At the RPBE level, perovskite MnGdO3 shows an a of 6.025 angstrom, a lattice constant b of 7.506 angstrom and a c-axis length of 5.429 angstrom. Experimentally, MnGdO3 (Pnma) has a = 5.318, b = 5.866, c = 7.431 Å (orthorhombic distorted perovskite (Pbnm), single crystal, Pbnm setting, on the paper's own axes).
At the QSGW level, TaBiO4 in Pnna, orthorhombic (on the r2SCAN structure) shows a theoretical minimum direct band gap of 5.87 eV. As measured, TaBiO4 (P-1) has a band gap of 2.77 eV (powder, UV-visible diffuse reflectance).
At the rev-vdW-DF2 level, bütschliite K2CaC2O6 shows a theoretical energy gap of 4.45 eV.
According to HSE06, CuBaB2O5 in C2, monoclinic has a magnetic moment per atom of 0.11 μB per atom.
At the BLYP level, mullite-type Mn2BiO5 shows a total (electronic + ionic) dielectric constant of 32.8.
At the BEEF-vdW level, KYbW2O8 in C2/c shows a spin magnetic moment of Yb of 0.78 μ_B.
At the MACE-MPA-0 (a learned potential that was trained on PBE), at its own relaxed structure and not DFT's level, rock-salt RbBr shows an average volume per atom of 42.9 A^3/atom. Experiment gives it a volume of 40.65 Å³/atom (diffraction).
According to LAK, Heusler AlHfNi2 in Fm-3m, cubic (remark: in its own antiferromagnetic order) has a magnetic moment per atom of 0.00 μB per atom.
According to optB86b-vdW, hcp Hf has an aggregate shear modulus of 55.7 GPa, an isotropic Young's modulus of 144 GPa, an effective isotropic Poisson ratio of 0.290, a second-order elastic constant C11 of 189 GPa, a second-order elastic constant C12 of 74.7 GPa and a second-order elastic constant C13 of 74.2 GPa. Measurements on it find a shear modulus of 56 GPa (hcp), a Young's modulus of 138 GPa (hcp), a Poisson's ratio of 0.26 (hcp), a C11 of 181.1 GPa (single crystal, 300 K), a C12 of 77.2 GPa (single crystal, 300 K) and a C13 of 66 GPa (experimental value quoted from Landolt-Börnstein).
At the QSGW level, orthorhombic SiSe2 (on the r2SCAN+rVV10 structure) shows a theoretical energy gap of 4.05 eV. As measured, SiSe2 (phase not stated) has a band gap of 2.4 eV.
At the vdW-DF-cx level, B19 TiPd in Pmma shows a spin magnetic moment of Ti of 0.00 μ_B.
At the HSE06+D3 level, SnCu2Tl2S4 in Ibam, orthorhombic shows an a of 5.280 angstrom, a lattice constant b of 11.132 angstrom and a c-axis length of 13.290 angstrom. As measured, it has a = 5.379, b = 11.268, c = 13.413 Å (175 K, diffraction, on the paper's own axes).
At the r2SCANh level, CsYHgSe3 in Cmcm (on the r2SCAN+rVV10 structure) shows a theoretical energy gap of 2.42 eV. Measurements on it find an optical gap of 2.54 eV (orthorhombic, single crystal, (001) face).
At the HSE06 level, MgBr2 in P-3m1 shows a ΔHf of -1.66 eV/atom. In the lab, MgBr2 (P-3m1) shows a formation enthalpy of -123.9 kcal/mol, or -1.791 eV/atom (298 K).
At the r2SCAN0 level, rock-salt VN in Fm-3m (remark: in its own antiferromagnetic order) shows a magnetic moment per atom of 0.00 μB per atom.
According to revTPSS, USi3 in Pm-3m, cubic has a spin magnetic moment of U of 0.00 μ_B.
According to PBE0, Mo5Ge3 in P63/mcm has an a of 7.410 angstrom and a c-axis length of 5.066 angstrom.
According to vdW-DF3-opt2, Fe2Ca2O5 in Pnma, orthorhombic has a ΔHf of -2.28 eV/atom. When Fe2Ca2O5 (Pnma) is measured, the formation enthalpy is -2133.8 kJ/mol (298 K).
According to LDA, Cu2SrO2 in I4_1/amd, tetragonal has an average volume per atom of 13.7 A^3/atom.
According to r2SCAN, pretulite (ScPO4) (remark: the highest polar mode's) has an ωTO(Γ) of 1072 1/cm.
According to vdW-DF3-opt2, RhSb3 in Im-3 has a second-order elastic constant C33 of 180 GPa, a second-order elastic constant C44 of 46.2 GPa and a second-order elastic constant C66 of 46.2 GPa.
At the r2SCAN0 level, α-P4S3 in Pnma, orthorhombic shows an average volume per atom of 27.1 A^3/atom. Experiment gives it a volume of 24.29 Å³/atom (diffraction).
At the vdW-DF-cx level, rock-salt TiN in Fm-3m shows a ΔHf of -1.97 eV/atom. Experimentally, it has a formation enthalpy of -337.9 kJ/mol, or -1.751 eV/atom (B1, 298.15 K).
At the r2SCAN level, D8m V5Si3 shows an E_coh of 5.29 eV/atom.